Si₂CGe (R3m); DFT-PBEsol; average volume per atom: 14.7 A^3/atom
V2Si3C5 (P3m1), neutral Si vacancy (site 2 of 3), 40-atom cell, from the pure elements; DFT-r2SCAN (remark: doubtful: it includes the strain energy of another functional's geometry); E_f: 6.10 eV
NiFe (P4/nmm), (110) surface, 7.0 Å film; DFT (LDA); work function Φ: 4.51 eV
wurtzite ZnTe, (101̄0)-oriented surface, slab thickness = 11.3 Å; WC (remark: doubtful: it includes the strain energy of another functional's geometry); specific surface energy: 0.36 J/m² [expt.: ZnTe (F-43m): surface energy 0.56 J/m² ((110) face, fracture energy, fracture experiments)]
rock-salt TiC (Fm-3m), (001) surface, 8.6 Å film; DFT-r2SCAN; N(E) within ~0.2 eV of E_F: 0.141 states/eV per atom
ordered Sc₀.₆In₀.₄N (C2/m); DFT-PBE; lowest zone-center optical phonon frequency (negative if imaginary): 109.2 1/cm
Hf3TiN4 (Pm-3m); DFT-r2SCAN; N(E) within ~0.4 eV of E_F: 0.373 states/eV per atom
1T-SnSe₂ (P3̄m1), two-dimensional (2D) nanosheet, 3-layer; HSE06@PBE; calculated bandgap energy: 1.24 eV [expt.: bulk SnSe2 (1T layered hexagonal (trigonal), P-3m1): band gap 1.0 eV (optical absorption)]
BiScLi₂S₄ (C2/m), (010)-oriented surface, slab thickness = 7.6 Å; SCAN; calculated bandgap energy: 2.60 eV
Ru₂TaHfO₈ (C2/m); DFT-HSE06; calculated bandgap energy: 0.00 eV
In3PAsSb (Cm), (010) surface, 6.6 Å film; DFT-r2SCAN; conduction band minimum below the vacuum level: 4.42 eV
HgNa (Cmcm); DFT-PBEsol; N(E) within ~0.2 eV of E_F: 0.391 states/eV per atom
PbAs₂O₆ (P3̄1m); DFT-r2SCAN; average volume per atom: 12.7 A^3/atom
PtSeTe (P3m1), Sb substituting for Te, 1 in 9; DFT (LDA) (remark: doubtful: it includes the strain energy of another functional's geometry); energy of substitution: -0.11 eV
ordered Zr₀.₅Ti₀.₅O₂ (Pmmm); DFT-r2SCAN; mass density: 4.794 g/cm³; average nearest-neighbor distance: 2.009 Å; a: 3.126 Å; unit-cell edge length b: 6.689 Å; lattice parameter c: 6.729 Å; mean bond length at the Zr site for 6-fold coordination: 2.070 Å [expt.: Zr0.5Ti0.5O2 (orthorhombic, Pbcn): density 5.15 g/cm³ (theoretical density from unit cell)]
AlPdTiAs (Pmn2₁), (100)-oriented surface, slab thickness = 5.4 Å; DFT-PBE; work function Φ: 4.39 eV